According to r²SCAN+SOC, Y₃AgZn₂ (P4/mmm, #123) has a density of states within about 0.2 eV of the Fermi level of 0.767 states/eV per atom.
According to HSE06+D3(BJ), Bi2S2Te (C2/m) has a computed band gap of 1.64 eV.
According to r²SCAN, Ca₂Ga₄Se₅S₃ (P1, #1) has a mean distance from Se to its 2 nearest neighbours of 2.416 Å.
At the GGA-PBEsol level, K₃Na₆AsP₂ (Immm, #71) shows an energy of formation of -0.31 eV per atom.
At the r²SCAN level, MnPbO₃ (R-3, #148) shows an energy of formation of -1.78 eV per atom.
According to CAM-B3LYP, InGaAl₂P₄ (I-4, #82) has a computed band gap of 5.03 eV.
At the GGA-PBEsol level, tantalum mononitride (TaN) (Pm-3m, #221) shows a volume of 12.5 Å³ per atom. Measurements on TaN (P6/mmm) find a volume of 11.28 Å³/atom (diffraction).
At the HSE03 level, zirconium monosulfide (ZrS) (P4/nmm, #129) (+2% (001) biaxial strain) shows a density of states within about 0.2 eV of the Fermi level of 0.542 states/eV per atom and a mean in-plane stress, positive in tension of 4.733 GPa.
At the HSE level, InGaAlAs₃ (Cm, #8) shows a computed band gap of 1.39 eV.
According to r²SCAN, YCo2Si2 (I4/mmm) (on the lattice of YAu2Si2) has a resistivity times mean free path, ρλ (mean over directions) of 12.86 10⁻¹⁶ Ω m², a resistivity times mean free path, ρλ (in the basal plane) of 12.40 10⁻¹⁶ Ω m² and a resistivity times mean free path, ρλ (along c) of 13.89 10⁻¹⁶ Ω m².
At the r²SCAN level, NiPd₃O₄ (Fmmm, #69) shows a bulk modulus of 188 GPa.
At the SCAN level, LaTaNbCu₂ (I-4m2, #119) shows a computed band gap of 0.00 eV.
According to SOGGA, Ru2Rh (I4/mmm) has a resistivity times mean free path, ρλ (in the basal plane) of 4.003 10⁻¹⁶ Ω m² and a resistivity times mean free path, ρλ (along c) of 6.741 10⁻¹⁶ Ω m².
According to HSE, Ag₂InGaSe₄ (I-42m, #121) has an energy of formation of -0.55 eV per atom.
According to HSE, MgAg2SiSe4 (I-4) has a volume of 25.3 Å³ per atom.
According to DFT-LDA, PbCdSSe (C2/m, #12) has an energy of formation of -0.53 eV per atom.
At the MACE-MPA-0 (machine-learned potential) level, TiVRuC (P-3m1, #164) shows a shear modulus (Hill average) of 67.90 GPa, a Young's modulus (Hill average) of 184.6 GPa, an elastic constant C11 of 343.9 GPa, an elastic constant C12 of 161.8 GPa, an elastic constant C13 of 144.4 GPa and an elastic constant C33 of 373.9 GPa.
According to r²SCAN, Cs2PbI4 (C2/m) has a volume of 49.0 Å³ per atom.
According to GGA-PBEsol, ScNb₂Zn₆ (P6/mmm, #191) has an energy of formation of -0.15 eV per atom.
At the r²SCAN+rVV10 level, HfSnPt2Se8 (P2/m) shows a mean electron mass of 0.36 electron masses.
According to GGA-PBEsol, strontium dialuminate (SrAl₄O₇) (C2/c, #15) (uniaxially strained by -2% along [010]) has a computed smallest direct gap of 3.894 eV. Measurements on SrAl4O7 (C2/c) find an optical gap of 5.11 eV (powder, doped with 15% Dy3+, combustion synthesis, UV absorption).
At the GGA-PBEsol level, K₂CoO₂F (P-3m1, #164) (remark: without LO-TO splitting) shows a top optical phonon of 537 cm⁻¹.
According to HSE, NbInPb (Cmcm, #63) (constrained to the NbInSn lattice) has a computed band gap of 0.00 eV.
According to DD-RSH-CAM+SOC, Ca3Hf2ZrN6 (C2/m) has a computed band gap of 1.57 eV.
At the MACE-MPA-0 (machine-learned potential) level, KHSe (R3m, #160) shows a bulk modulus of 17 GPa.
At the HSE03+SOC level, WTiMo2Te8 (Pmm2) shows a computed band gap of 0.00 eV.
According to TASK, CsSnF₂Br (Cm, #8) has a computed smallest direct gap of 4.212 eV.
According to vdW-DF-cx, Rh₂Ru (Immm, #71) has a density of states within about 0.2 eV of the Fermi level of 0.967 states/eV per atom and a mean Fermi velocity of 4.796 10⁵ m/s.
According to GGA-PBEsol, CdGa₄P₄Se (R3m, #160) (remark: doubtful) has a mean electronic relative permittivity of 10.39 and a long-wavelength refractive index (mean over directions) of 3.224.
According to GGA-PBEsol, Cd₂SnSiAs₄ (I-42m, #121) has a volume of 25.7 Å³ per atom.
According to GGA-PBEsol, SrRu₂BGe₂ (P4/mmm, #123) has a bulk modulus of 134 GPa.
At the HSE level, BaRh2In (R-3m) shows a computed band gap of 0.00 eV.